Computed values

| Formula | Space group | System | lab value | Functional | Calculated smallest direct gap [eV] |
|---|---|---|---|---|---|
| InAlN2 | R3m | - | Al0.5In0.5N (alloy, wurtzite, P63mc): optical gap 2.56 eV (film, sputtered on sapphire, degenerate n-type 10^20-10^21 cm-3, Burstein-Moss shifted) | hybrid DFT (HSE06) | 1.939 |
| ordered W₀.₅Mo₀.₅Se₁.₅Te₀.₅ | P3m1 | -4.5% [11̄00] uniaxial strain, lateral dimensions fixed | - | HSE06@PBE | 1.565 |
| α-quartz silica | P3₁21 | +1.2% equibiaxial strain in (0001) | unstrained SiO2 (P42/mnm): optical gap 8.75 eV (single crystal, 290 K, optical absorption threshold) | HSE06@PBE | 7.916 |
| Cd₂ZnTe₃ | Cmc2₁ | -1% equibiaxial strain in (010) | - | PBE0@PBE | 2.376 |